GW (G0W0@PBE) predicts that Ge4STe3 (Pm) (+2% uniaxial strain along [001]) (remark: doubtful: the step to a band edge, which was taken from another method's bands, may not hold here) has a theoretical smallest direct gap of 0.454 eV. r²SCAN gives ordered Ca₀.₅Ba₀.₅ZrO₃ (Amm2, No. 38) (remark: doubtful: it includes the strain energy of another functional's geometry) an energy of formation of -3.56 eV per atom. PBEsol gives BeZn2S2Te (Imm2) (remark: doubtful: it includes the strain energy of another functional's geometry) an energy of formation of -0.64 eV per atom. When BN (P63/mmc) is measured, the band gap is 5.9 eV (hexagonal, direct). GW (G0W0@LDA) predicts that h-BN (P63/mmc) has a theoretical band gap of 4.94 eV. PET-MAD-S 1.6 (machine-learned potential) predicts that ordered Ga₁.₅Al₀.₅NP (P3m1, No. 156) (remark: without LO-TO splitting) has a top optical phonon of 642 cm⁻¹. GFN1-xTB (tight binding) gives SiGe (Cm) a bulk modulus of 78 GPa. PBE predicts that Al₆N₅P (P3m1, No. 156) (biaxially strained by +2% in the (0001) plane) has a density of states within about 0.4 eV of the Fermi level of 0.045 states/eV per atom. Measurements on unstrained Al2O3 (corundum, R-3c) find a highest zone-centre phonon of 751 cm⁻¹ (ceramic, Raman backscattering). rigid-ion Morse (force field) gives alumina (R3m, No. 160) (biaxially strained by +1.5% in the (0001) plane) (remark: without LO-TO splitting) a top optical phonon of 872 cm⁻¹. HSE06 gives CuZn2ScSe4 (I-42m) (-3% biaxial strain in the (001) plane) a theoretical smallest direct gap of 2.676 eV. PET-OMAD-S (machine-learned potential) predicts that Sn3Si2GeO12 (P2) (at 2.5 GPa) has a volume of 13.1 Å³ per atom. Experimentally, RuGe0.5Si0.5 (alloy, P213) has a band gap of 0.2 eV (electrical transport). GW (G0W0@PBE) gives ordered RuGe₀.₅Si₀.₅ (P2₁, No. 4) (remark: doubtful: the k-points may have missed a band edge, or a crossing of bands) a theoretical band gap of 0.31 eV. HSE06@PBE predicts that Ca5ZnO6 (P2/m) has a theoretical band gap of 4.97 eV.